Simulation summary

Compound  Space group  System  Theory  Remark  Result  expt.
Hg2Mg3SeTe4  R3m  (0001) biaxial strain, ε = -2%  HSE06  -  lattice constant a 4.449 Å; lattice constant c 56.20 Å; density 5.500 g/cm³; mean distance to the nearest neighbour 2.737 Å; shortest distance from Mg to its first shell of neighbours 2.650 Å; longest distance from Mg to its first shell of neighbours 2.805 Å  -
SnHf3Se7Te  P3m1  (0001) biaxial strain, ε = +2.4%  r2SCAN+rVV10  -  lattice constant a 3.885 Å; lattice constant c 24.97 Å; density 6.790 g/cm³; mean distance to the nearest neighbour 2.719 Å; shortest distance from Se to its first shell of neighbours 2.695 Å; longest distance from Se to its first shell of neighbours 2.735 Å  -
C12H36Br2P4Tc  I-42m  at 2 GPa  rVV10  -  lattice constant a 9.095 Å; lattice constant c 11.48 Å; density 1.965 g/cm³; mean distance to the nearest neighbour 1.228 Å; shortest distance from H to its first shell of neighbours 1.091 Å; longest distance from H to its first shell of neighbours 1.099 Å  C12H36Br2P4Tc (I-42m) at ambient pressure: a = 9.477, c = 12.123 Å (150 K, X-ray diffraction)
Ga3AlBP5  R3m  -  r2SCAN  -  lattice constant a 3.740 Å; lattice constant c 46.17 Å; density 3.579 g/cm³; mean distance to the nearest neighbour 2.243 Å  -
Ni4TiZrTe6  Pm  -  r2SCAN+rVV10  -  lattice constant a 7.377 Å; lattice constant b 3.852 Å; lattice constant c 10.23 Å; density 6.772 g/cm³; mean distance to the nearest neighbour 2.547 Å; β of the conventional cell 106.0 °  -
MoWO6  P4mm  -1% biaxial strain in the (001) plane  r2SCAN  -  lattice constant a 5.244 Å; density 5.588 g/cm³; mean distance to the nearest neighbour 1.803 Å; longest distance from Mo to its first shell of neighbours 1.880 Å; strain normal to the (001) plane 1.186 %  -
ZrSc4O  C2/c  -  r2SCAN  -  lattice constant a 14.33 Å; lattice constant b 5.695 Å; lattice constant c 6.076 Å; density 3.982 g/cm³; mean distance to the nearest neighbour 2.389 Å; β of the conventional cell 105.1 °  -
Cu6Ni  C2/m  uniaxial strain ε = +0.75% along [010]  r2SCAN  -  lattice constant a 8.340 Å; lattice constant b 2.536 Å; lattice constant c 7.499 Å; density 9.253 g/cm³; mean distance to the nearest neighbour 2.496 Å; shortest distance from Ni to its first shell of neighbours 2.491 Å  -
CO2  R-3c  at 2 GPa  HSE06+D3  -  lattice constant a 9.533 Å; lattice constant c 11.77 Å; density 1.894 g/cm³; mean distance to the nearest neighbour 1.161 Å; shortest distance from O to its first shell of neighbours 1.161 Å; longest distance from O to its first shell of neighbours 1.161 Å  CO2 (cubic, Pa-3) at ambient pressure: density 1.56 g/cm³ (194 K)
ordered Mg0.5Hg0.5S  Pmc21  -  HSE06  -  lattice constant a 4.117 Å; lattice constant b 7.060 Å; lattice constant c 6.680 Å; density 4.943 g/cm³; mean distance to the nearest neighbour 2.479 Å  -
Al2GaInN3P  Cm  -  r2SCAN  -  lattice constant a 6.727 Å; lattice constant b 6.897 Å; lattice constant c 4.809 Å; density 4.637 g/cm³; mean distance to the nearest neighbour 2.012 Å  -
BiGaSe2Te  P3m1  (0001) biaxial strain, ε = +0.8%  r2SCAN+D3(BJ)  -  lattice constant a 3.996 Å; lattice constant c 9.807 Å; density 6.910 g/cm³; mean distance to the nearest neighbour 2.789 Å; shortest distance from Ga to its first shell of neighbours 2.589 Å; longest distance from Ga to its first shell of neighbours 2.817 Å  -
W6Si3C2N  P2  (001) biaxial strain, ε = +0.5%  r2SCAN  -  lattice constant a 4.140 Å; lattice constant b 6.168 Å; lattice constant c 6.357 Å; density 12.96 g/cm³; mean distance to the nearest neighbour 2.277 Å; shortest distance from C to its first shell of neighbours 2.174 Å  -
LaGaAsBi  C2221  at 2 GPa  r2SCAN  -  lattice constant a 4.267 Å; lattice constant b 22.67 Å; lattice constant c 4.292 Å; density 7.880 g/cm³; mean distance to the nearest neighbour 2.852 Å; shortest distance from La to its first shell of neighbours 3.192 Å  -
ordered SnS1.5Te0.5  P3m1  uniaxial strain ε = -1.5% along [1-100]  rev-vdW-DF2  -  lattice constant a 3.733 Å; lattice constant c 12.34 Å; density 5.090 g/cm³; mean distance to the nearest neighbour 2.660 Å; shortest distance from Te to its first shell of neighbours 2.953 Å; longest distance from Te to its first shell of neighbours 2.953 Å  -
ordered Si0.4Ge0.6  R3m  at 1.5 GPa  HSE06  -  lattice constant a 3.918 Å; lattice constant c 47.92 Å; density 4.285 g/cm³; mean distance to the nearest neighbour 2.384 Å; shortest distance from Ge to its first shell of neighbours 2.388 Å; longest distance from Ge to its first shell of neighbours 2.444 Å  -
FeSrBa2O6  Fm-3m  -  r2SCAN  -  lattice constant a 8.427 Å; density 5.707 g/cm³; mean distance to the nearest neighbour 2.125 Å  -
TaFePb2O6  P4/mmm  -  r2SCAN  not the ground state  lattice constant a 3.985 Å; lattice constant c 8.103 Å; density 9.645 g/cm³; mean distance to the nearest neighbour 2.121 Å  -
NiRu3W2  Cm  (100) biaxial strain, ε = -2.4%  r2SCAN  -  lattice constant a 9.146 Å; lattice constant b 2.656 Å; lattice constant c 7.376 Å; density 14.71 g/cm³; mean distance to the nearest neighbour 2.604 Å; shortest distance from Ni to its first shell of neighbours 2.571 Å  -
AuAgPt3  Cm  Cm ordering  r2SCAN  -  lattice constant a 4.850 Å; lattice constant b 8.397 Å; lattice constant c 11.91 Å; density 18.46 g/cm³; mean distance to the nearest neighbour 2.794 Å; β of the conventional cell 97.87 °  -
Ni3PdRu2GeSi2  Amm2  ordered Amm2 structure with 67% unlike-atom pairs  r2SCAN  -  lattice constant a 3.714 Å; lattice constant b 10.37 Å; lattice constant c 5.783 Å; density 9.148 g/cm³; mean distance to the nearest neighbour 2.328 Å  -
Zn3Mg3S5Se  P1  uniaxial strain ε = +2.4% along [100]  HSE06  -  lattice constant a 7.020 Å; lattice constant b 6.864 Å; lattice constant c 7.527 Å; density 3.200 g/cm³; mean distance to the nearest neighbour 2.391 Å; shortest distance from Mg to its first shell of neighbours 2.433 Å  -
ZrIn2Se3  P21/m  (010) biaxial strain, ε = +1.2%  r2SCAN+rVV10  -  lattice constant a 8.250 Å; lattice constant b 3.850 Å; lattice constant c 10.57 Å; density 5.570 g/cm³; mean distance to the nearest neighbour 2.775 Å; shortest distance from In to its first shell of neighbours 2.950 Å  -
RhCsS2  R3m  -  r2SCAN  -  lattice constant a 3.732 Å; lattice constant c 22.43 Å; density 5.523 g/cm³; mean distance to the nearest neighbour 2.657 Å  -
Ga2CuNiPd4  P4/mmm  -  r2SCAN  -  lattice constant a 4.347 Å; lattice constant c 5.742 Å; density 10.52 g/cm³; mean distance to the nearest neighbour 2.602 Å  -
Ni5Fe2Cr  I4/mmm  (001) biaxial strain, ε = -2%  PBEsol  doubtful  lattice constant a 4.826 Å; lattice constant c 7.228 Å; density 9.017 g/cm³; mean distance to the nearest neighbour 2.413 Å; shortest distance from Fe to its first shell of neighbours 2.413 Å; longest distance from Fe to its first shell of neighbours 2.485 Å  -
Sb2SSe2  R3m  -  r2SCAN+D3(BJ)  -  lattice constant a 3.980 Å; lattice constant c 28.57 Å; density 5.511 g/cm³; mean distance to the nearest neighbour 2.777 Å  -
ZrTiCN  R3m  uniaxial strain ε = -1.6% along [1-100]  r2SCAN  -  lattice constant a 3.134 Å; lattice constant c 15.56 Å; density 6.156 g/cm³; mean distance to the nearest neighbour 2.192 Å; shortest distance from C to its first shell of neighbours 2.158 Å; longest distance from C to its first shell of neighbours 2.284 Å  -
AgLi3I4  Fmm2  -  HSE06  -  lattice constant a 9.131 Å; lattice constant b 9.132 Å; lattice constant c 12.90 Å; density 3.930 g/cm³; mean distance to the nearest neighbour 2.782 Å  -
In2SnGeP4  Fmm2  (001) biaxial strain, ε = -3%  r2SCAN  -  lattice constant a 7.723 Å; lattice constant b 9.111 Å; lattice constant c 10.75 Å; density 4.783 g/cm³; mean distance to the nearest neighbour 2.410 Å; shortest distance from Ge to its first shell of neighbours 2.297 Å  -
NiMnSeS  Pmm2  uniaxial strain ε = +2% along [010]  r2SCAN+rVV10  -  lattice constant a 3.573 Å; lattice constant b 3.695 Å; lattice constant c 5.228 Å; density 5.404 g/cm³; mean distance to the nearest neighbour 2.206 Å; shortest distance from Ni to its first shell of neighbours 2.187 Å  -
MnCuNaSe2  Cm  (001) biaxial strain, ε = +1.6%  r2SCAN  -  lattice constant a 7.198 Å; lattice constant b 4.158 Å; lattice constant c 7.063 Å; density 4.705 g/cm³; mean distance to the nearest neighbour 2.590 Å; shortest distance from Cu to its first shell of neighbours 2.519 Å  -